DFT results

r2SCAN run on Ga2Al2CoFe2 (Fmmm), -1.5% biaxial strain in the (001) plane finished: density of states within about 0.2 eV of the Fermi level = 0.365 states/eV per atom, energy relative to the unstrained cell = 7.361 meV/atom, mean in-plane stress, positive in tension = -6.145 GPa
HSE06 run on θ-CuAl2 (I4/mcm), +2.4% biaxial strain in the (100) plane, other dimensions held finished: density of states within about 0.2 eV of the Fermi level = 0.299 states/eV per atom, energy relative to the unstrained cell = 12.41 meV/atom, mean in-plane stress, positive in tension = 5.044 GPa
PBEsol run on BiLa3Se2 (P-3m1), +1% biaxial strain in the (0001) plane finished: density of states within about 0.2 eV of the Fermi level = 0.492 states/eV per atom, energy relative to the unstrained cell = 1.507 meV/atom, mean in-plane stress, positive in tension = 0.828 GPa
SOGGA run on MoTi3Si4 (Pmmm), -3% biaxial strain in the (001) plane finished: density of states within about 0.2 eV of the Fermi level = 0.572 states/eV per atom, energy relative to the unstrained cell = 14.17 meV/atom, mean in-plane stress, positive in tension = -5.746 GPa
r2SCAN+rVV10 run on Ga4Mn (Im-3m), +1.5% shear strain between [110] and [001] (remark: not the ground state) finished: density of states within about 0.2 eV of the Fermi level = 0.279 states/eV per atom, spin polarisation near the Fermi level = 67.13 %, largest spin moment on one atom = 1.124 μB, energy relative to the unstrained cell = 0.877 meV/atom, shear stress = 1.110 GPa; vs measured: Ga4Mn (Im-3m): ordered moment = 0.8 μB (for Mn, at 1.5 K, by neutron powder diffraction, on a polycrystal)
rVV10 run on TaSnTiTe6 (P3m1) finished: density of states within about 0.2 eV of the Fermi level = 0.739 states/eV per atom
r2SCAN+SOC run on Mg3Co2Y (P6/mmm) finished: density of states within about 0.2 eV of the Fermi level = 0.688 states/eV per atom, largest spin moment on one atom = 1.714 μB, largest orbital moment on one atom, in size = 0.192 μB
SCAN run on Fe3Mn (R-3m) (remark: doubtful: the run may have ended in a false, metastable or unconverged electronic or spin state) finished: density of states within about 0.2 eV of the Fermi level = 0.680 states/eV per atom, mean Fermi velocity = 3.815 10⁵ m/s, spin polarisation near the Fermi level = 30.14 %, largest spin moment on one atom = 2.381 μB
HSE06 run on Ru4Ti3Mg (R-3m), +1% biaxial strain in the (0001) plane finished: density of states within about 0.2 eV of the Fermi level = 0.407 states/eV per atom, energy relative to the unstrained cell = 2.695 meV/atom, mean in-plane stress, positive in tension = 3.327 GPa
HISS run on AlRh3Pt (Imm2) finished: density of states within about 0.2 eV of the Fermi level = 0.342 states/eV per atom
LDA run on Y2Ir6B (Fm-3m) finished: density of states within about 0.2 eV of the Fermi level = 0.463 states/eV per atom
r2SCAN run on ScSrBa2O6 (Fm-3m), at 2 GPa finished: density of states within about 0.2 eV of the Fermi level = 1.550 states/eV per atom